Calculated properties

## Zn2HgP6F6 (space group C2/m)
DFT (r2SCAN) results
remark: doubtful: it includes the strain energy of another functional's geometry
energy of formation: -1.29 eV/atom

## PbCd$_{5}$Se$_{4}$Te$_{2}$ (space group #156)
PET-OMat-S (machine-learned potential) results
energy of formation: -0.52 eV/atom

## TaRhNiZn (space group #119)
DFT (PBEsol) results
volume: 13.5 Å³/atom

## Co$_{2}$Mg$_{3}$ (space group #164), on the lattice of Co2In3
hybrid DFT (HSE06) results
density of states within about 0.2 eV of the Fermi level: 0.368 states/eV per atom
spin polarisation near the Fermi level: -10.37 %
largest spin moment on one atom: 1.818 μB

## CCrMo (space group #156)
PET-OMat-S (machine-learned potential) results
elastic constant C44: 82.94 GPa
Poisson's ratio (Hill average): 0.292
longitudinal speed of sound in a polycrystal: 7.043 km/s
transverse speed of sound in a polycrystal: 3.816 km/s
elastic Debye temperature: 565.5 K

## La3SnN2 (space group I4/mmm)
MS2 results
density of states within about 0.2 eV of the Fermi level: 0.548 states/eV per atom

## TaNb9 (space group P4/mmm), +2% biaxial strain in the (001) plane
hybrid DFT (HSE06) results
remark: doubtful: the k-mesh, or the interpolation on it, may be too coarse
density of states within about 0.2 eV of the Fermi level: 1.226 states/eV per atom

## TiAg$_{2}$Pt (space group #123)
vdW-DF-C09 results
density of states within about 0.2 eV of the Fermi level: 1.028 states/eV per atom
mean Fermi velocity: 2.974 10⁵ m/s
spin polarisation near the Fermi level: 31.90 %
largest spin moment on one atom: 0.789 μB

## La$_{2}$Y$_{3}$LuO$_{9}$ (space group #156)
SevenNet-0 (machine-learned potential) results
energy of formation: -3.49 eV/atom

## C$_{10}$H$_{10}$Br$_{6}$IN$_{2}$P (space group #12), at 2 GPa
DFT (LDA) results
volume: 13.0 Å³/atom

## Co$_{2}$Al$_{2}$Si (space group #164)
hybrid DFT (HSE06) results
lowest optical phonon at the zone centre (negative if imaginary): 242.2 cm⁻¹

## SrCuSF (space group P4/nmm), -3.6% uniaxial strain along [001]
PBEsol+D3(BJ) results
mean electron mass: 0.34 m_e

## Ge$_{4}$Sb$_{2}$S$_{7}$ (space group #166)
r2SCAN+rVV10 results
volume: 21.3 Å³/atom

## aluminium niobate (space group #63)
SevenNet-l3i5 (machine-learned potential) results
energy of formation: -2.63 eV/atom

## BaCu2Se2 (space group Pnma)
M06-HF results
calculated smallest direct gap: 6.973 eV
median energy of the optical transitions: 11.43 eV
measured: band gap = 1.8 eV (powder, 295 K, diffuse reflectance)

## HfFe$_{2}$ (space group #227)
r2SCAN-L results
volume: 14.2 Å³/atom

## tetragonal cesium superoxide, +2.4% biaxial strain in the (001) plane, other dimensions held
DFT (PBEsol) results
lowest optical phonon at the zone centre (negative if imaginary): 106.3 cm⁻¹

## Cu$_{2}$CrGeSe$_{4}$ (space group #31)
DFT (r2SCAN) results
density of states within about 0.4 eV of the Fermi level: 0.325 states/eV per atom
spin polarisation near the Fermi level: 95.93 %
largest spin moment on one atom: 3.815 μB

## BaCdAsF (space group #129), +0.75% uniaxial strain along [001]
DFT (LDA) results
volume: 21.9 Å³/atom

## Rh5Ag3 (space group Pmm2)
PBEsol+DMFT results
largest lasting moment of a d shell in the paramagnet: 0.254 μB
largest instantaneous moment of a d shell: 1.317 μB
mass enhancement of the quasiparticles: 1.328

## InAl3P3As (space group Pmm2)
MS2 results
energy of formation: -0.57 eV/atom

## SnTe (space group F-43m)
MS2 results
calculated band gap: 0.00 eV
measured: SnTe (Fm-3m): band gap = 0.3 eV (0 K)

## Cu$_{6}$TaVTe$_{8}$ (space group #115), +1% biaxial strain in the (110) plane
DFT (PBEsol) results
volume: 25.1 Å³/atom

## AuCuS (space group #63)
PBE0 results
calculated band gap: 1.54 eV